Calculated properties

| crystal | symmetry | case | expt. | functional | remark | result |
|---|---|---|---|---|---|---|
| GaNO2Zn2 | Cmc21 | temperature: 300 | - | Boltzmann equation in r2SCAN | - | mean phonon thermal conductivity at room temperature calculated with the r2SCAN functional 34.9 W/m·K; lattice thermal conductivity along the least conductive direction at room temperature (BTE, r2SCAN) 24.88 W/m·K; ratio of κ_L in the most conductive direction to that in the least conductive at room temperature (Boltzmann transport, r²SCAN) 1.64; r2SCAN Boltzmann-equation mean phonon linewidth relative to frequency at room temperature 0.79 %; r2SCAN BTE coherent share of κ_lat at room temperature 0.75 % |
| F4Ga2O | Cc | - | - | DFT-PBEsol | - | volume 10.8 Å³ per atom |
| CdZnMn2O4 (cadmium zinc manganese oxide) | I-4 | - | - | r2SCAN+U | - | maximum magnetic moment on an individual atom 4.03 μB; volume magnetization μ_0M 0.00 T; lowest energy among non-FM spin configurations, referenced to FM -79 meV per magnetic atom |
| MgO2 (magnesium oxide) | P-6m2 | - | MgO2 (Pa-3): optical gap = 4.41 eV (nanostructure, UV-Vis absorption) | TASK | - | calculated energy gap 2.99 eV |
| Ba2Cu2Gd2O11Ti2 | Pmc21 | - | - | r2SCAN+U, with HSE06's ε∞ | - | highest Γ-point phonon frequency including LO–TO splitting 774 cm⁻¹; maximum principal refractive index n_max 2.25 |
| CsRbZrTe3 (cesium rubidium zirconium telluride) | P21/c | - | - | DFT-r2SCAN | - | volume 40.7 Å³ per atom |
| NiAs-type ScTe | - | (10-10)-oriented surface | - | DFT-PBEsol | - | E_surf 0.71 J/m^2 |
| MgZr3O (magnesium zirconium oxide) | Cmcm | - | - | DFT-r2SCAN | - | phonon-limited resistivity along the most conductive direction at room temperature 29.08 micro-ohm cm |
| As2O9Sb2Tl2 | P21/c | - | - | DFT-r2SCAN | - | ΔE_f -1.29 eV atom⁻¹ |
| STe8 | C2 | - | - | DFT-HSE06 | - | calculated energy gap 1.06 eV |
| CdCu2GeS2Se2 | C2 | - | - | DFT-r2SCAN | - | ion-clamped dielectric constant (r²SCAN) 9.71 |
| CuGaSb2 (copper gallium antimonide) | Pca21 | - | - | r2SCAN+rVV10 | - | volume 23.4 Å³ per atom |
| BaPtO3 (barium platinum oxide) | P63cm | temperature: 300 | - | Boltzmann equation in PET-MAD, on a structure that the potential relaxed and DFT didn't | - | relative coherence contribution to the lattice thermal conductivity at room temperature (BTE, machine-learned potential) 4.33 %; fractional four-phonon scattering rate Γ_4/Γ_tot of heat-carrying phonons at room temperature from the Boltzmann transport equation (BTE) using an ML interatomic potential 5.4 %; cutoff MFP giving half of the total lattice thermal conductivity at room temperature by the BTE with a machine-learned force field 28.2 nm; a-axis lattice thermal conductivity at room temperature (BTE, machine-learned potential) 2.38 W/m·K; MLIP-BTE κ_l ∥ b at room temperature 2.38 W/m·K; c-axis lattice thermal conductivity at room temperature from the Boltzmann transport equation with a machine-learned potential 26.46 W/m·K |
| AsHO5Te | P21/c | - | - | HSE06+D3 | - | ΔE_f -1.10 eV atom⁻¹ |
| LaAuPbO (lanthanum gold lead oxide) | P4/nmm | - | - | optB86b-vdW | - | ΔE_f -1.58 eV atom⁻¹ |
| Tl4BaTe7 | P4/mbm | - | - | r2SCAN+rVV10 | - | magnetic moment per atom 0.00 μB per atom |
| LiZr2ON2 | I4/mmm | - | - | DFT-PBEsol | - | resistivity ρ at 300 K 25.0 micro-ohm cm |
| Hg2BeTe3 (mercury beryllium telluride) | Cc | - | - | r2SCAN+rVV10 | - | volume 29.9 Å³ per atom |
| CNNbZr | P4/mmm | spin-orbit: if heavy | - | r2SCAN with the coupling to phonons | - | r2SCAN electronic specific heat coefficient γ, including any spin-orbit correction 5.38 mJ/(mol K²) |
| Pt12Ga3Sb (platinum gallium antimonide) | P4/mmm | - | - | r2SCAN, for the best-conducting or the mean polarisation | above a zero of ε1 at 0.47 eV that is too damped to count | first plasmon energy E_p (best-conducting or mean polarisation) 23.54 eV |
| In2W3O12 | Pbcn | - | - | DFT-r2SCAN | - | optical dielectric constant 2.80; frequency of the softest optical mode at the Brillouin-zone center 17 cm⁻¹; highest Γ-point phonon frequency including LO–TO splitting 1031 cm⁻¹ |
| Ni2InP | Pmmn | (103) surface, no spin | - | DFT-PBEsol | - | WF 4.53 eV |
| LiTiO2 (lithium titanium oxide) | I41/amd | - | - | DFT-r2SCAN | - | ω_p,mid/ω_p,max (principal values) 0.89; flat-surface solar absorptance 44 %; T_vis (daylight, 10 nm thick film) 77 %; −Re(ε)/Im(ε) at a wavelength of 633 nm 0.78; reflectivity at 633 nm 68 %; average interband ε_2 from 800 to 2500 nm 20.2 |
| Ta6Nb4O7 (tantalum niobium oxide) | I4/mmm | - | - | DFT-r2SCAN | - | theoretical density 11.55 g/cm3; formation energy with respect to competing phases 28 meV per atom; cohesive energy (E_coh) 7.28 eV atom⁻¹; electronic DOS g(E_F) 0.35 per eV per atom |